Simulation summary

tetragonal AuTa2Hf in P4/nmm; r²SCAN; volume: 18.7 Å³ per atom
orthorhombic GaIn5Pt3K in Pmmn; r2SCAN+rVV10; volume: 23.7 Å³ per atom
Ba2ZnNiO5 in Amm2; r2SCAN+U; volume: 14.6 Å³ per atom
triclinic Fe9O10 in P-1; r2SCAN+U; volume: 10.8 Å³ per atom
trigonal Al4Mg3As6S8Br2 in P-3m1; r2SCAN+rVV10; volume: 22.8 Å³ per atom
hexagonal aluminum selenide in P6_1; r²SCAN; volume: 25.3 Å³ per atom [experimental value: Al2Se3 (Cc): volume = 24.63 Å³/atom (diffraction)]
orthorhombic Pd2LaK in Pmmn; r²SCAN; volume: 28.2 Å³ per atom
monoclinic Al8P2S9 in C2; HSE; volume: 21.9 Å³ per atom